First-principles data

trigonal Ru-Ir-Co compound RuIr2Co2 (10-10) in No. 164, 9.2-Å-thick slab by r2SCAN => net magnetic moment 0.81 μB per atom
tetragonal CoAlGe (cobalt aluminum germanide) in No. 129, (100)-oriented surface, 5.8-Å-thick slab by SOGGA => net magnetic moment 0.07 μB per atom
orthorhombic CrNiP (chromium nickel phosphide) in No. 62 by HSE06 (remark: not the ground state) => net magnetic moment 1.00 μB per atom [lab value: saturation moment per atom 0.272 μB (polycrystal, 4.2 K, SQUID magnetometry)]
monoclinic ZrU3S4Se4 in No. 6 by r2SCAN => net magnetic moment 0.50 μB per atom
orthorhombic triiron boride (Fe3B) in No. 62, (010)-oriented surface, 9.8-Å-thick slab by PBEsol => net magnetic moment 1.50 μB per atom
tetragonal Mn-Ni-Pd-Cu compound Mn4NiPd5Cu2 in No. 139 by PBEsol => net magnetic moment 1.47 μB per atom
orthorhombic LaFe2AlO6 (lanthanum iron aluminum oxide) in No. 44, (100)-oriented surface, 5.6-Å-thick slab by PBEsol => net magnetic moment 0.65 μB per atom
orthorhombic Co-Cu compound Co2Cu5 (100) in No. 71, 6.1-Å-thick slab by LDA => net magnetic moment 0.45 μB per atom